DFT results

## CaFe2In3 in Cmcm
r2SCAN meta-GGA results
atomic volume: 21.8 A^3/atom

## La₆IrSn₂ in P6̄2m, No. 189
r2SCAN meta-GGA results
atomic volume: 31.8 A^3/atom

## Ca₃CuAl₃Ge₂ in P6̄2m, No. 189
r2SCAN meta-GGA results
atomic volume: 20.2 A^3/atom

## ScRh₃ in P6₃/mmc, No. 194
r2SCAN meta-GGA results
atomic volume: 14.9 A^3/atom
expt.: ScRh3 (Pm-3m): volume 14.83 Å³/atom (diffraction)

## CaAgAs in P63/mmc
r2SCAN meta-GGA results
atomic volume: 22.4 A^3/atom
expt.: CaAgAs (P-62m): volume 21.32 Å³/atom (diffraction)

## LiTlGe₂Cl₆ in C2/c, No. 15
r2SCAN+rVV10 results
atomic volume: 27.3 A^3/atom

## Nb₂AuGa₃ in P6₃/mmc, No. 194
r2SCAN meta-GGA results
atomic volume: 15.9 A^3/atom

## K₂MoBr₅Cl in C2, No. 5
r2SCAN+U+rVV10 results
atomic volume: 30.1 A^3/atom

## Na₂AuF₆ in P2₁/c, No. 14
r2SCAN meta-GGA results
atomic volume: 14.3 A^3/atom

## CsCoAmS₃ in Cmcm, No. 63
r2SCAN+rVV10 results
atomic volume: 26.6 A^3/atom

## CsLu₂CuS₄ in Cmcm, No. 63
r2SCAN meta-GGA results
atomic volume: 23.3 A^3/atom

## FeNi₁₂Sn₃ in P4/mmm, No. 123
r2SCAN meta-GGA results
atomic volume: 12.1 A^3/atom

## Y₃IrPt₂Sn₃ in P6̄2m, No. 189
r2SCAN meta-GGA results
atomic volume: 21.5 A^3/atom

## Tl₆TeS₂ in P31m, No. 157
r2SCAN+rVV10 results
atomic volume: 30.7 A^3/atom

## C₂₂H₂₈N₆O₈Zn in P1̄, No. 2
r2SCAN+rVV10 results
atomic volume: 8.5 A^3/atom

## CsCuMn₂I₈ in P3̄, No. 147
r2SCAN+U+rVV10 results
atomic volume: 37.0 A^3/atom

## CsFeGaF₆ in Imma, No. 74
r2SCAN+U results
atomic volume: 15.6 A^3/atom

## PdPt7Bi2Sb2 in I4/mmm
r2SCAN meta-GGA results
atomic volume: 20.9 A^3/atom

## SrAl₄Te₇ in Pmn2₁, No. 31
r2SCAN+rVV10 results
atomic volume: 34.0 A^3/atom

## Mo₂RuPd in I4/mmm, No. 139
r2SCAN meta-GGA results
atomic volume: 14.7 A^3/atom

## K2Pd2NpS4 in C2/m
r2SCAN meta-GGA results
atomic volume: 23.5 A^3/atom

## Co2Si3 in P-3m1
r2SCAN meta-GGA results
atomic volume: 11.6 A^3/atom

## Ca₂Pd₆As₃ in P6̄2m, No. 189
r2SCAN meta-GGA results
atomic volume: 18.5 A^3/atom

## ordered Rb₂Se₀.₅S₀.₅ in P4/mmm, No. 123
r2SCAN+rVV10 results
atomic volume: 40.2 A^3/atom